crystal & symmetry & system & functional & volume [Å³ per atom] & experiment \\
\hline
La2Ir3GeSi4 & P-4m2 & at 1.5 GPa & DFT (r2SCAN) & 17.9 & - \\
Sr2IrPtGa4 & Amm2 & biaxial ε∥ = -0.75%, (001) plane & DFT (r2SCAN) & 21.4 & - \\
Ca5MgTe5S & Cm & biaxial ε∥ = -1.5%, (100) plane & DFT (r2SCAN) & 29.5 & - \\
PtAuAg10 & Cm & - & DFT (r2SCAN) & 17.1 & - \\
Ba3Mn2FeO9 & P3m1 & +1.5% biaxial strain in the (0001) plane & DFT (r2SCAN) & 12.5 & - \\
Nb8Rh & Fmmm & - & hybrid DFT (HSE06) & 17.2 & - \\
Zr2Pd2InP & I-42d & - & PET-MAD-S 1.6 (machine-learned potential) & 19.8 & - \\
AgCuAl2S4 & I-42m & at 10 GPa & DFT (r2SCAN) & 17.8 & - \\
Mn3AsCl2Br & Pm & - & DFT (PBEsol) & 27.3 & - \\
Yb2O2S & P-3m1 & at 6 GPa & r2SCAN+rVV10 & 14.6 & - \\
BaSrCrNbO6 & F-43m & no spin & DFT (r2SCAN) & 12.4 & - \\
ordered Sr2CaSn0.5Ge0.5Se4 & C2/m & - & DFT (PBEsol) & 27.4 & - \\
ordered W0.5Mo0.5S0.5SeTe0.5 & P3m1 & biaxial ε∥ = +1%, (0001) plane & rev-vdW-DF2 & 21.3 & - \\
La2Cu3ZnSn4 & P-4m2 & biaxial ε∥ = -0.75%, (001) plane & DFT (PBEsol) & 21.1 & - \\
Zr2I5Cl & Amm2 & - & r2SCAN+D3(BJ) & 37.5 & - \\
ordered Ba0.5Sr0.5TiSn2O6 & I4mm & biaxial ε∥ = -1%, (001) plane & DFT (PBEsol) & 13.1 & - \\
PdCoNiAuIn6 & Pm & +1.5% biaxial strain in the (001) plane & PET-OMat-S (machine-learned potential) & 20.3 & - \\
Cr2Ru5Rh5 & Pmmm & - & DFT (r2SCAN) & 13.3 & - \\
GaVO4 & Cmcm & [100] axis strained uniaxially by +1.5% & hybrid DFT (HSE06) & 11.6 & - \\
1T-PtS2 & - & biaxial ε∥ = +1%, (10-10) plane & r2SCAN+D3(BJ) & 18.8 & unstrained PtS2 (P-3m1): volume = 18.26 Å³/atom (diffraction) \\
Al3AsS3 & Cm & - & hybrid DFT (HSE06) & 22.5 & - \\
NbAu6Ag & C2/m & [001] axis strained uniaxially by -2.4% & PET-MAD-S 1.6 (machine-learned potential) & 17.6 & - \\
AgTi7 & Fm-3m & - & MACE-MPA-0 (machine-learned potential) & 17.1 & - \\
Sc3RuIr2Ga3 & P-62m & - & PET-OMAD-S (machine-learned potential) & 16.1 & - \\
Pb4GeS2Se3 & R-3m & - & SevenNet-l3i5 (machine-learned potential) & 27.4 & - \\
RuZr5N5 & C2/m & - & PET-OMAD-S (machine-learned potential) & 12.4 & - \\
ordered SnS0.5Te0.5 & P4/mmm & - & rev-vdW-DF2 & 28.8 & - \\
CSe2 & Cmce & - & HSE06+D3 & 33.2 & - \\
SrCrF6 & Fm-3m & - & DFT (r2SCAN) & 18.9 & SrCrF6 (R-3m): volume = 12.52 Å³/atom (diffraction) \\
Ta3B2 & P4/mbm & [100] axis strained uniaxially by +1.5% & DFT (PBEsol) & 12.5 & - \\
Nb3Ag & Pm-3n & - & HSEsol & 17.3 & - \\
Ag3NO4 & P-43m & - & DFT (PBEsol) & 12.7 & - \\